Calculated properties

At the r2SCAN+DMFT at 600 K with a fixed double counting, paramagnetic level, AlMnFe2 in I4/mmm shows a DMFT bandgap Eg in the PM phase of 0.0 eV, a largest instantaneous local magnetic moment along one axis from DMFT of 2.84 μB and a local magnetic moment at long times in dynamical mean-field theory of 2.32 μB.

At the DFT (r2SCAN) level, a Co4Fe3Ge2(01-13) slab in P-3m1 shows a specific surface energy of 1.97 J/m2.

At the DFT (r2SCAN) level, Al7Au3Tm in R-3c shows a ρ of 8.10 g/cm3, an E_hull (compound itself excluded from the hull) of -6 meV/atom and a DOS at EF of 0.18 per eV per atom.

At the DFT (r2SCAN) level, a Mg2BaO3(001) slab in Immm shows a specific surface energy of 0.93 J/m2.

At the DFT (r2SCAN) level, Sc4SbS3 in P63/mmc shows a net magnetization of 0.00 μB per atom.

At the DFT (r2SCAN) level, TbTi2N in Cmmm shows an average volume per atom of 16.6 A^3/atom.

According to DFT (r2SCAN), Zn3AgRh2 in Cmmm has an E_f of -0.37 eV atom⁻¹.

At the DFT (r2SCAN) level, Nb2BiO6F in Imma shows a net magnetization of 0.00 μB per atom.

According to hybrid DFT (HSE06), ZrNaRbS3 in C2/c has a calculated min. direct gap of 2.97 eV.

According to DFT (r2SCAN), AlGaCu2Se4 in I-4 has a ρ of 5.16 g/cm3, an E_hull (compound itself excluded from the hull) of 1 meV/atom and a cohesive energy of the solid of 3.70 eV atom⁻¹.

At the DFT (r2SCAN) level, zinc blende ZnS shows an average volume per atom of 19.6 A^3/atom. Experimentally, it has a volume of 19.09 Å³/atom (diffraction).

At the r2SCAN+rVV10 level, AlZn2AgTe4 in I-42m shows a ρ of 5.51 g/cm3, an E_hull (compound itself excluded from the hull) of 5 meV/atom and a cohesive energy of the solid of 2.98 eV atom⁻¹.

According to the RPA on formation and cohesion (on r2SCAN's orbitals), Co2FeB in Pnma (remark: from ferromagnetic hcp Co) has a random-phase-approximation (RPA) formation energy of -0.177 eV atom⁻¹.

At the DFT (r2SCAN) level, α-Ta2C in P-3m1 shows a G of 149 GPa and a modulus of elasticity of 378 GPa.

According to DFT (r2SCAN), AlInCdSe4 in I-4 has a net magnetization of 0.00 μB per atom.

At the hybrid DFT (HSE06) level, CaNaBN2 in I-4m2 shows a calculated band gap Eg of 2.98 eV.